Simulation summary

NiSi₂, (132)-oriented surface, fluorite structure, unreconstructed, terrace ending in a whole Si-Ni-Si layer, vicinal to (111), lowest-energy edge termination in PBEsol at midway chemical potentials, whose least coordinated atom is Si with 5 neighbours, stoichiometric
functional: PBEsol
remark: not checked against measurements
WF: 4.82 eV

Pb (Fm-3m, cubic), (100)-oriented surface, non-reconstructed
functional: r2SCAN+rVV10 on rescaled PBEsol geometries
remark: not checked against measurements
WF: 3.90 eV
lab value: work function = 4.01 eV ((100) face)

Ni2Si (Pnma), (001) surface, outer planes as cut: Si/Ni/Ni/Si at depths of 0.0/0.4/1.2/1.6 Å, axes: 5.0 × 3.7 × 7.0 Å
functional: rev-vdW-DF2
remark: not checked against measurements
WF: 5.05 eV
lab value: Ni2Si (Pnma): work function = 4.9 eV

TaAl₃ (I4/mmm, tetragonal), (101)-oriented surface, outer planes as cut: Al/Ta/Al/Al at depths of 0.0/0.9/1.8/2.6 Å, axes: 3.8 × 3.8 × 8.6 Å
functional: optB88-vdW//rev-vdW-DF2
remark: not checked against measurements
WF: 4.65 eV
lab value: TaAl3 (phase not stated): work function = 3 eV (1500 K, approximate)

TiSi (Pnma, orthorhombic), (001)-oriented surface, outer planes as cut: Ti/Si/Si/Ti at depths of 0.0/0.1/1.1/1.2 Å, axes: 6.5 × 3.6 × 5.0 Å
functional: r2SCAN+rVV10//rev-vdW-DF2
remark: not checked against measurements
WF: 4.08 eV

IrSi (Pnma), (201) surface, outer planes as cut: Si/Ir/IrSi/IrSi at depths of 0.0/0.4/0.6/1.6 Å, axes: 5.6 × 3.3 × 6.3 Å
functional: rev-vdW-DF2
remark: not checked against measurements
WF: 4.98 eV
lab value: IrSi (Pnma): work function = 5.08 eV (photoemission in UHV)

ScSi (Cmcm), (010) surface, outer planes as cut: Sc/Si/Si/Sc at depths of 0.0/0.6/2.2/2.7 Å, axes: 4.0 × 9.9 × 3.7 Å
functional: r2SCAN+rVV10//rev-vdW-DF2
remark: not checked against measurements
WF: 2.68 eV

Rh (Fm-3m), (553) surface, unreconstructed, vicinal to (111)
functional: r2SCAN+rVV10 on rescaled PBEsol geometries
remark: not checked against measurements; run without spin, though a magnetic state lies lower
WF: 4.95 eV
lab value: Rh (Fm-3m): work function = 4.65 eV